First-principles data

rhombohedral Mg4TeSe3 [R-3m, No. 166] by r2SCAN+rVV10 → net magnetic moment μ 0.00 Bohr magnetons per atom
Pd5Ge3 [C2/c], (31-3) surface by r2SCAN → E_surf 1.09 J m-2
orthorhombic ReScMgN4 [Imma, No. 74] by r2SCAN → net magnetic moment μ 0.00 Bohr magnetons per atom
orthorhombic Bi2NiSrBa4 [Pbam, No. 55], (100) face by RPBE (remark: relaxed again to a volume 9% larger than its try's) → E_ads(N) from RPBE -0.74 eV
orthorhombic Nb2B3 [Cmcm, No. 63] by r2SCAN → shear elastic modulus 222 GPa, Young's modulus (Y) 529 GPa
Y7MnSc4N12 [Cm] by r2SCANh → heat of formation -1.84 eV per atom
trigonal Al2HgS3 [P-3m1, No. 164] by r2SCAN → ρ_calc 4.35 g/cm3, cohesive energy Ec 3.75 eV per atom, N(EF) 0.08 per eV per atom
monoclinic AuCu11Sr3CsO16 [C2/m, No. 12] by HSE06 → ρ_calc 5.49 g/cm3, ΔE vs. competing phases 55 meV atom⁻¹
triclinic Lu8Si4O21 [P1, No. 1] by r2SCAN → shear elastic modulus 61 GPa, Young's modulus (Y) 154 GPa
ZnAl2Te4 [Pmn21] by r2SCAN+rVV10 → net magnetic moment μ 0.00 Bohr magnetons per atom
rhombohedral Th3As4 [R-3m, No. 166] by HSE06 → calculated electronic band gap 0.16 eV; vs observed: Th3As4 (I-43d): band gap = 0.39 eV (experimental value quoted from Schoenes et al.)
tetragonal Al8Co2ZrHfSb4 [I4/mmm, No. 139] by r2SCAN → maximum local magnetic moment 1.74 μ_B, Js 0.00 T, absolute DOS spin polarization at EF 0.00 %, min(E_non-FM) − EFM -20 meV per magnetic atom
tetragonal CrZrSi [P4/nmm, No. 129] by r2SCAN → maximum local magnetic moment 2.88 μ_B, Js 0.00 T, absolute DOS spin polarization at EF 0.00 %, min(E_non-FM) − EFM -412 meV per magnetic atom
CaBe8C3N2 [P-3m1] by HSE06 → calculated electronic band gap 1.53 eV
CsSc3O5 [P-6m2] by r2SCAN → incompressibility 132 GPa
monoclinic CrAlO3 [C2/c, No. 15] by HSE06 → volume 10.0 Å³ per atom
Ba2NiPt2 [P-3m1], (0001) surface by r2SCAN → E_surf 0.23 J m-2
rhombohedral Ga2Rh7As3 [R-3m, No. 166] by HSE06 → calculated electronic band gap 0.00 eV
Ca26ThC27Se9 [P-6m2], carriers: holes by HSE06 with spin-orbit coupling where it matters, averaged at 300 K, over all directions → average hole effective mass (HSE06) 1.54 m_0
triclinic AlAg5Te4 [P1, No. 1] by HSE06 → calculated electronic band gap 0.71 eV
orthorhombic cesium orthomolybdate by r2SCAN → volume 23.2 Å³ per atom; vs observed: volume = 23.15 Å³/atom (diffraction)
monoclinic gallium iron oxide [C2/m, No. 12] by r2SCAN+U → ρ_calc 5.28 g/cm3, ΔE vs. competing phases 19 meV atom⁻¹; vs observed: FeGaO3 (phase not stated): density = 5.53 g/cm³ (Ga(2-x)Fe(x)O3 with x about 1, orthorhombic)
trigonal Ti8PdAs4Te8 [P3m1, No. 156] by r2SCAN → ρ_calc 6.08 g/cm3, ΔE vs. competing phases 21 meV atom⁻¹, cohesive energy Ec 4.27 eV per atom, N(EF) 0.40 per eV per atom
monoclinic GeSi15C16 [Pm, No. 6] by HSE06+D3 → volume 10.2 Å³ per atom